First-principles data

At the GGA-PBE level, HZO (P-4m2) (ε_biax = +1% in the (001) plane) shows an out-of-plane strain normal to (001) of -0.387 %.

Experimentally, unstrained TaSi2 (P6422) has a volume of 14.47 Å³/atom (diffraction). According to PET-OMAD-S (machine-learned potential), hexagonal tantalum disilicide (-1.5% [1-100] uniaxial strain) has a volume per atom of 14 Å^3/atom.

At the vdW-DF-cx level, Ge3Si (P-4m2) shows a volume per atom of 22 Å^3/atom.

At the r²SCAN level, MgMn6Sn6 (P6/mmm) (remark: doubtful: the average over energy may be far from the value at the Fermi level itself, and can even change the other way) shows a density of states N(E) averaged over approximately EF ± 0.4 eV of 0.520 states/eV per atom and a DOS spin polarization near EF of -10.68 %.

At the GGA-PBE level, VO2 (I41/amd) (on the lattice of HfO2) shows a net spin moment of 0.3 Bohr magnetons per atom.

According to PET-OMat-S (machine-learned potential), WCo2 (P-3m1) has a volume per atom of 13 Å^3/atom.

According to GGA-PBE, CuAl3 (P4/mmm) has a density of states N(E) averaged over approximately EF ± 0.2 eV of 0.295 states/eV per atom and an average Fermi velocity of 11.23 10⁵ m/s.

According to GFN1-xTB (tight binding), HfTiV2N4 (P2/m) (ε_biax = +1% in the (001) plane) (remark: doubtful: it relaxed to a cell whose proportions differ from the given one's by over 8%) has an energy difference ΔE with respect to the unstrained lattice of 1.824 meV/atom and an average in-plane stress (σxx + σyy)/2 (tensile > 0) of 3.159 GPa.

At the PBEsol+D3(BJ) level, lithium nitrate (R-3c) (+1% [11-20] uniaxial strain) shows a computed minimum direct energy gap of 3.401 eV.

According to RPBE, spinel zinc thiochromite (Fd-3m) has a maximum atom-resolved spin moment of 3.016 μB.

Experiment gives Nb4N5 (I4/m) a volume of 11.28 Å³/atom (diffraction). At the GGA-PBEsol level, Nb4N5 (I4/m) shows a volume per atom of 11 Å^3/atom.

At the HSE level, Mg2ZnO3 (P-3m1) (-0.5% [0001] uniaxial strain) shows a computed bandgap energy of 5.0 eV.

According to HSE06@PBE, Sn3HfO8 (R-3) has a computed bandgap energy of 3.3 eV.

At the PW91 level, PbSiC2 (P3m1) (ε_biax = -1% in the (10-10) plane) shows an energy difference ΔE with respect to the unstrained lattice of 2.907 meV/atom and an average in-plane stress (σxx + σyy)/2 (tensile > 0) of -3.229 GPa.

According to GGA-PBEsol, In2Ga3BN6 (P3m1) has a mass per unit volume of 6.261 g cm⁻³, an average nearest-neighbour interatomic distance of 1.878 Å, a cell length a of 3.207 Å, a c-axis length of 15.89 Å and an average distance from the B site to its 4 nearest neighbors of 1.816 Å.

At the GGA-PBEsol level, VCoB2 (I-4m2) (at 5 GPa) shows a cell length a of 2.939 Å, a c-axis length of 15.00 Å, a mass per unit volume of 6.740 g cm⁻³, an average nearest-neighbour interatomic distance of 1.948 Å, a d_min(Co–first shell) of 2.029 Å and a distance from Co to its farthest first-shell neighbor of 2.125 Å.

According to GGA-PBE, Sn2CTe6 (C222) (pressurized to 2 GPa) has a volume per atom of 41 Å^3/atom.

According to MACE-MPA-0 (machine-learned potential), Cs2TaNbO6 (Fm-3m) (remark: without LO-TO splitting) has a highest-frequency Γ mode without LO–TO splitting of 735 cm⁻¹.

When Au (Fm-3m) is measured, the volume is 16.96 Å³/atom (diffraction). According to vdW-DF-cx, 4H-gold has a volume per atom of 17 Å^3/atom.

According to GGA-PBE, HfAl (P-6m2) has a density of states N(E) averaged over approximately EF ± 0.4 eV of 0.942 states/eV per atom.

According to GGA-PBEsol, Al2B3N5 (R3m) has a harmonic mean of the directional hole effective masses of 1.013 m₀.

As measured, In6Se7 (P21/m) has a = 9.433, b = 4.068 Å (300 K, powder X-ray diffraction, on the paper's own axes). At the GGA-PBE level, In6Se7 (P21/m) shows a cell length a of 9.620 Å, a cell parameter along the b axis of 4.143 Å, a c-axis length of 18.07 Å, a mass per unit volume of 5.829 g cm⁻³, an average nearest-neighbour interatomic distance of 2.755 Å and a conventional unit-cell parameter β of 100.8 degrees.

According to GGA-PBE, Li2NbOsO6 (R3) (ε_biax = -1.6% in the (0001) plane) has a net spin moment of 0.2 Bohr magnetons per atom.

According to GGA-PBEsol, ZrW3Si8 (Cm) has a density of states N(E) averaged over approximately EF ± 0.4 eV of 0.415 states/eV per atom.